Formula, Symmetry, System, Method, Remark, Result, measured
cubic calcium zirconate, Pm-3m, -, WC, -, computed band gap 3.21 eV, -
WC2SiO8, Pm, -, PBEsol, -, energy of formation -1.23 eV/atom, -
hexagonal barium tungsten oxide BaW6O18, P6mm, -, PBEsol, -, lattice constant a 7.416 Å; lattice constant c 7.622 Å; density 6.991 g/cm³; mean distance to the nearest neighbour 1.943 Å; shortest distance from O to its first shell of neighbours 1.881 Å; longest distance from O to its first shell of neighbours 1.929 Å, -
cubic titanium cobalt germanide Ti4Co7Ge6, Im-3m, pressurized to 8 GPa, LDA, -, volume 11.9 Å³/atom, -
2H-molybdenum ditelluride, P6_3/mmc, -, GW (G0W0 from PBE), -, computed smallest direct gap 1.298 eV, smallest direct gap 1.03 eV (room-temperature photoluminescence)
monoclinic TiSi2O6, C2, "+2% biaxial strain in (100), no Poisson relaxation", PBEsol, -, hole mass (harmonic mean over directions) 2.543 m_e, -
cubic perovskite potassium tantalate, -, "(001) biaxial strain, ε = -0.8%", GW (G0W0 from LDA), -, computed smallest direct gap 4.338 eV, "unstrained KTaO3 (Pm-3m): smallest direct gap 4.35 eV (single crystal, spectroscopic ellipsometry)"
cubic Zr4CN3, Pm-3m, -, PBEsol, -, Poisson's ratio (Hill average) 0.234; longitudinal speed of sound in a polycrystal 8.226 km/s; transverse speed of sound in a polycrystal 4.849 km/s; elastic Debye temperature 698.0 K, -
orthorhombic europium bismuth tantalum oxide EuBi2Ta2O9, Aea2, -, PBE+U, -, lattice constant a 5.591 Å; lattice constant b 25.60 Å; lattice constant c 5.623 Å, -
rhombohedral ReMoS2Se2, R3m, -, LDA, -, density of states within about 0.2 eV of the Fermi level 0.538 states/eV per atom, -
monoclinic lanthanum tantalum oxide LaTa3O9, C2/m, under uniaxial strain of -1% in the [010] direction, PBEsol, doubtful, hole mass (harmonic mean over directions) 1.613 m_e, -
LiBiTi2O6, R3, -, r2SCAN, -, volume 11.4 Å³/atom, -
tetragonal titanium bismuth aluminum oxide Ti2BiAlO6, P4/mmm, pressurized to 7.5 GPa, BLYP, -, computed band gap 0.00 eV, -
cubic Mn-Pt compound MnPt3, Pm-3m, using the MnNi3 cell parameters, LDA (VWN), -, density of states within about 0.2 eV of the Fermi level 0.888 states/eV per atom; spin polarisation near the Fermi level 40.30 %; largest spin moment on one atom 2.930 μB, "unstrained MnPt3 (Cu3Au type, Pm-3m): ordered moment 3.64 μB (for Mn, ordered state)"
tetragonal lithium manganese tin sulfide Li2MnSnS4, I-42m, -, PBEsol, -, energy of formation -0.81 eV/atom, -
trigonal cadmium mercury zinc telluride CdHgZnTe3, P3m1, -, PBEsol, -, shear modulus (Hill average) 15.98 GPa; Young's modulus (Hill average) 42.71 GPa; elastic constant C11 67.65 GPa; elastic constant C12 32.57 GPa; elastic constant C13 29.11 GPa; elastic constant C33 75.56 GPa, -
MoMnCdAl9, P-6m2, -, PET-OMat-S (machine-learned potential), -, lowest optical phonon at the zone centre (negative if imaginary) -69.34 cm⁻¹, -
trigonal cadmium mercury fluoride Cd2HgF6, P-3m1, "(0001) biaxial strain, ε = +3%", r2SCAN, -, mean electron mass 0.42 m_e, -
orthorhombic indium aluminum arsenide In2AlAs3, Imm2, -, PBE+D4, -, volume 26.4 Å³/atom, -
trigonal In8TeS3Se4, P3m1, -, PBE+D3(BJ), without LO-TO splitting, top optical phonon 264 cm-1, -
Ga3Se2S, -, nanosheet, PBE, -, mean electron mass 0.18 m_e, -
rhombohedral magnesium zinc oxide Mg4ZnO5, R-3m, "+3% biaxial strain in (10-10), no Poisson relaxation", PBE, -, mean distance to the nearest neighbour 2.152 Å; shortest distance from Zn to its first shell of neighbours 2.176 Å; longest distance from Zn to its first shell of neighbours 2.219 Å, -
LiBaP, P-6m2, on the lattice of LiBaAs, PET-MAD-S 1.6 (machine-learned potential), without LO-TO splitting, top optical phonon 323 cm-1, -
Ta5MoC6, C2/m, -, LAK, -, density of states within about 0.4 eV of the Fermi level 0.318 states/eV per atom, -
tetragonal TaBaAsO2, P4/mmm, -, LDA, -, density of states within about 0.2 eV of the Fermi level 0.216 states/eV per atom, -
CuRu, Pm-3m, -, PBE, -, elastic constant C44 168.4 GPa; Poisson's ratio (Hill average) 0.367, -
tetragonal PbLi4Se2I2, P4/mmm, -, PET-MAD-S 1.6 (machine-learned potential), -, volume 27.8 Å³/atom, -
Ti3ReS5Se3, P3m1, -, vdW-DF-cx, doubtful: it includes the strain energy of another functional's geometry, energy of formation -0.98 eV/atom, -
TiNiCoAl, P4mm, -, MACE-MPA-0 (machine-learned potential), -, volume 12.6 Å³/atom, -
trigonal Ga2SeS, P3m1, under uniaxial strain of +2% in the [1-100] direction, PBE+D3(BJ), -, mean transverse strain -0.461 %, -
orthorhombic potassium copper arsenide K2CuAs, Cmcm, "(001) biaxial strain, ε = -0.75%", PBE, -, "hole mass (harmonic mean over directions) 1.645 m_e; energy relative to the unstrained cell 0.472 meV/atom; mean in-plane stress, positive in tension -0.299 GPa", -
rhombohedral Er-Gd-Al compound ErGdAl6, R3m, -, PBE+U, -, energy of formation -0.41 eV/atom, -